## hexagonal Ni3In2Sn [P6/mmm]
HSE results
calculated band-gap energy: 0.00 eV

## LiNaCl2 [I-42d]
PBE0 results
calculated smallest valence-to-conduction band gap at the same k-point: 7.297 eV

## orthorhombic Hf2N2Se [Immm]
GGA-PBEsol results
directionally averaged hole effective mass (harmonic mean): 0.279 mₑ
G_VRH: 63.26 GPa
isotropic Young's modulus in the Voigt–Reuss–Hill (VRH) scheme: 164.5 GPa
total-energy difference E − E_P63/mmc: 68.05 meV atom⁻¹
ν_H: 0.300

## rhombohedral ordered CdS0.25Se0.25Te0.5 [R3m]
r²SCAN results
remark: without LO-TO splitting
maximum zone-center phonon frequency (no LO-TO splitting): 267 cm-1

## orthorhombic RuRh3Al4 [Pmmm]
TPSS results
E_f: -1.02 eV/atom

## Li2TiN2 [P-3m1]
LDA+U results
static dielectric constant ε_0: 45.2

## Sr2NH [P-3m1]
vdW-DF2 results
volume per atom: 21.0 Å³/atom

## rhombohedral Mn3Mg2STe4 [R3m]
r²SCAN+rVV10 results
remark: not the ground state
net magnetization: 1.50 μB/atom

## Fr2BaSrF6 [Fm-3m], +2% biaxial strain in the (111) plane, other dimensions held
HISS results
minimum optical phonon frequency ω_min at the Γ point (imaginary modes negative): -59.02 cm-1

## rhombohedral Pb3Sn2S2Se3 [R3m]
r²SCAN results
E_f: -0.57 eV/atom

## chalcopyrite AgAlS2 [I-42d]
DD-PBE0 results
calculated band-gap energy: 3.39 eV
measured: band gap = 3.13 eV (single crystal, room-temperature gap)

## trigonal Ga6Se5S [P3m1]
r²SCAN+D3(BJ)-ATM results
volume per atom: 24.2 Å³/atom

## rhombohedral BaBi2S4 [R-3m]
r²SCAN+rVV10 results
calculated band-gap energy: 1.27 eV

## monoclinic CsHSe3 [P21]
HSE results
remark: without LO-TO splitting
maximum zone-center phonon frequency (no LO-TO splitting): 1913 cm-1

## CdZnSnSe4 [I-4], +2% biaxial strain in the (001) plane
r²SCAN+D3(BJ) results
static dielectric constant ε_0: 10.5

## wolframite-type ScNbO4 [P2/c]
HSE06+BSE results
binding energy of the first direct exciton: 0.652 eV
energy of the lowest optically active exciton: 4.638 eV
refractive index at 589 nm including excitonic effects: 2.347